DFT results

| formula | space group | case | experimental value | functional | remark | result |
|---|---|---|---|---|---|---|
| gallium niobate | P21212 | same cell size and shape as AlNbO4 | - | evGW0@r2SCAN | - | calculated minimum direct band gap 4.050 eV |
| Tl2ZrCl4IBr | Cm | +1.5% biaxial strain in the (001) plane | - | DD-r2SCANH | - | calculated minimum direct band gap 4.679 eV |
| Pb3SrNb2O9 | P-3m1 | - | - | DD-RSH-CAM | - | calculated minimum direct band gap 4.848 eV |
| In5Al3As8 | R3m | - | - | HLE17 | - | calculated minimum direct band gap 0.404 eV |
| ScAlN2 | P2/m | - | - | GW (G₀W₀@HSE06) | - | calculated minimum direct band gap 2.317 eV |
| LuAlCO | R-3m | same cell size and shape as ScAlCO | - | LDA | - | calculated minimum direct band gap 1.083 eV |
| CaTl2I4 | C2/m | at p = 3 GPa | - | HSE06 | - | calculated minimum direct band gap 3.309 eV |
| LaYV2O8 | I-4 | biaxially strained by -2% in the (100) plane | - | r2SCAN | - | calculated minimum direct band gap 3.263 eV |
| cadmium stannate | Pbam | biaxially strained by -2.4% in the (100) plane | - | GW (G₀W₀@r2SCAN) | - | calculated minimum direct band gap 1.885 eV |
| Ca2Ge3O8 | C2/m | - | - | HSE06 | - | calculated minimum direct band gap 5.382 eV |
| Ba4MgS5 | R-3m | - | - | r2SCAN+D3(BJ) | - | calculated minimum direct band gap 2.726 eV |
| BeZnSe2 | I-42d | - | - | r2SCAN+D3(BJ) | - | calculated minimum direct band gap 3.159 eV |
| GaAl2N3 | I4/mmm | -2.4% biaxial strain in the (001) plane | GaAl2N3 (alloy, P63mc): band gap 4.87 eV (film, optical transmittance and reflectance) | ωB97X | - | calculated minimum direct band gap 10.25 eV |
| scandium vanadate | P2/c | - | ScVO4 (I41/amd): optical gap 3.49 eV (77 K, lowest band of the luminescence excitation spectrum) | HSEsol | - | calculated minimum direct band gap 3.474 eV |
| plattnerite (lead dioxide) | - | biaxially strained by +1.2% in the (100) plane | - | HSE12s | - | calculated minimum direct band gap 0.864 eV; ΔE vs. the undeformed cell 2.353 meV atom⁻¹; average in-plane normal stress (+ tensile, − compressive) 2.359 GPa |
| chalcopyrite cadmium silicon arsenide | I-42d | - | band gap 1.55 eV | HSE06 | - | calculated minimum direct band gap 1.443 eV |
| magnesium tetraphosphide | P21/c | - | - | HSE06 | - | calculated minimum direct band gap 1.356 eV |
| barium titanium selenide | P4mm | - | BaTiSe3 (P31c): band gap 0.2 eV (lowest absorption edge in polarised infrared transmission) | HISS | doubtful | calculated minimum direct band gap 1.187 eV |
| In3Ga4SbAs6 | Cm | - | - | HISS | - | calculated minimum direct band gap 0.768 eV; hole effective mass (harmonic mean over directions) 0.142 m₀ |
| NaSrIrH6 | F-43m | - | - | HSE06 | - | calculated minimum direct band gap 4.760 eV |
| RbLiGa2S4 | I-4 | biaxially strained by +2% in the (100) plane | - | HSE06 | - | calculated minimum direct band gap 3.429 eV; ΔE vs. the undeformed cell 3.144 meV atom⁻¹; average in-plane normal stress (+ tensile, − compressive) 1.020 GPa |
| BaAl2PbO6 | R-3 | - | - | HISS | - | calculated minimum direct band gap 5.499 eV; hole effective mass (harmonic mean over directions) 1.495 m₀; G_VRH 54.00 GPa; Hill Young's modulus EH 140.2 GPa; C11 268.1 GPa; C12 93.12 GPa |
| MgBeZn2Se4 | R3m | on the lattice of MgBeZn2S4 | - | LAK | - | calculated minimum direct band gap 3.604 eV |
| Au2GeSe3 | Cc | - | - | HISS | - | calculated minimum direct band gap 2.022 eV; hole effective mass (harmonic mean over directions) 0.731 m₀ |